barium lead hafnium oxide BaPbHf2O6 (Pmm2) by GW (G₀W₀@PBE) -> calculated energy band gap 4.32 eV
K3SbBr6 (Fm-3m) by revTPSS -> calculated energy band gap 3.01 eV
cesium actinium selenide CsAcSe2 (P63/mmc), in the CsAcTe2 lattice by HSEsol -> calculated energy band gap 3.04 eV
NbWSi3C5 (P3m1) by DFT (PBEsol) -> calculated energy band gap 0.00 eV
CaMg2AsSb (P3m1) by hybrid DFT (HSE06) -> calculated energy band gap 1.56 eV
In4NAs2Sb (R3m), under uniaxial strain of -1% in the [0001] direction by hybrid DFT (HSE06) -> calculated energy band gap 0.00 eV
PbGeSeO6 (P312), +1.5% uniaxial strain along [0001], other dimensions held by Hartree-Fock -> calculated energy band gap 10.92 eV
lanthanum platinum aluminum oxide LaPtAlO6 (P312) by r2SCAN+rVV10 -> calculated energy band gap 0.00 eV
MgZn3S4 (P3m1) by DFT (PBEsol) -> calculated energy band gap 2.22 eV; vs observed: Zn0.75Mg0.25S (alloy, P63mc): band gap = 3.95 eV (film, 300 K, optical transmission)
LN-type zinc metatitanate, under uniaxial strain of +3.6% in the [0001] direction by DD-r2SCANH -> calculated energy band gap 4.92 eV; vs observed: unstrained ZnTiO3 (R-3): band gap = 3.1 eV
CsAs4N3O6 (P6/mmm) by CAM-B3LYP -> calculated energy band gap 6.89 eV
Co3Ge2S2 (R-3m), strained +6.75% in shear between [0001] and [1-100] by hybrid DFT (HSE06) -> calculated energy band gap 0.00 eV
InSnBi (Pnma), +1.5% biaxial strain in the (010) plane by DFT (r2SCAN) -> calculated energy band gap 0.00 eV
BiSbS4 (P1), ordering with P1 symmetry, 60% of pairs unlike by HSE06+D3 (remark: doubtful: the cells may differ in a second way, such as a distortion that only some of them made, so their differences needn't come from the stated change) -> calculated energy band gap 1.79 eV
intermetallic YRu2Li3 (P6/mmm) by hybrid DFT (HSE06) -> calculated energy band gap 0.00 eV
orthorhombic strontium tin oxide (Pnma), strained +5.4% in shear between [001] and [010] by evGW0@r2SCAN -> calculated energy band gap 4.09 eV; vs observed: unstrained SrSnO3 (Pnma): band gap = 4.1 eV
Kr (Fm-3m), at 4 GPa by r2SCAN+D3(BJ) -> calculated energy band gap 8.46 eV; vs observed: Kr (solid) at ambient pressure: band gap = 11.6 eV (between occupied and unoccupied single-particle bands)
Hg6S4SeTe (P3m1), in the Cd6S4SeTe lattice by hybrid DFT (HSE06) -> calculated energy band gap 0.00 eV
francium lithium mercury selenide FrLiHgSe2 (I-4m2) by hybrid DFT (HSE06) -> calculated energy band gap 1.62 eV
BiN2F5 (Immm), (100) in-plane biaxial strain of +3%, no out-of-plane cell relaxation by HSE06+D3 -> calculated energy band gap 4.50 eV
BaYLiSe3 (P21/m) by evGW0@r2SCAN -> calculated energy band gap 2.73 eV
tantalum tungsten selenide TaW3Se8 (P-6m2) by HSE06+D3(BJ) -> calculated energy band gap 0.00 eV
Sn3SeTe2 (I4/mmm), at 1 GPa by HSE03 -> calculated energy band gap 0.00 eV
Pb4H6Cl10Si4 (P-1) by HSEsol -> calculated energy band gap 3.11 eV